Crystal & Symmetry & Case & Theory & Remark & Result & experiment \\
\hline
ordered Sn0.25Ge0.5Si0.25 & Cm, #8 & R3m order with 25% unlike pairs & GFN1-xTB (tight binding) & - & energy relative to the Cm order with 62% unlike pairs 72.97 meV/atom & - \\
La4B2N5 & C2/m, #12 & - & DFT (PBEsol) & - & volume 14.5 Å³ per atom & - \\
InGaP2 & P3m1 & -1.6% biaxial strain in the (0001) plane & DFT (PBE) & - & energy relative to the unstrained cell 5.881 meV/atom; mean in-plane stress, positive in tension -2.486 GPa & - \\
Pb2HfZrO6 & I4/m & - & DFT (PBEsol) & - & hole mass (harmonic mean over directions) 0.733 m_e & - \\
Sr2ZnOsO6 & P4/mmm, #123 & - & DFT (PBE) & - & formation energy -1.82 eV per atom & - \\
MgNi4O5 & P4/mmm, #123 & - & PBE+U & - & lattice constant a 2.990 Å; lattice constant c 21.09 Å & - \\
IrCuAl6 & P-6m2, #187 & - & revPBE & - & density of states within about 0.2 eV of the Fermi level 0.340 states/eV per atom & - \\
ordered Hg0.5Cd0.5Se & P3m1, #156 & at 1 GPa & MACE-MPA-0 (machine-learned potential) & without LO-TO splitting & highest zone-center phonon frequency 166 cm⁻¹ & - \\
MoSSe & P-6m2, #187 & +4.5% shear strain between [11-20] and [1-100] & HSE06@PBE & - & computed band gap 1.22 eV & MoSSe (Janus 1H monolayer, P3m1): optical gap = 1.75 eV (monolayer, 77 K, photoluminescence) \\
ordered Cd0.5Mg0.5Te & P-4m2, #115 & - & DFT (PBEsol) & - & mean electron effective mass 0.12 electron masses & - \\
LaSb5O12 & R-3m, #166 & -1.2% biaxial strain in the (0001) plane & CHGNet 0.3.0+D3(BJ) (machine-learned potential) & - & energy relative to the unstrained cell 2.633 meV/atom; mean in-plane stress, positive in tension -2.530 GPa & - \\
Na3Li3CdBr8 & C2/m & -1.5% biaxial strain in the (100) plane & PET-MAD-S 1.6 (machine-learned potential) & - & volume 24.7 Å³ per atom & - \\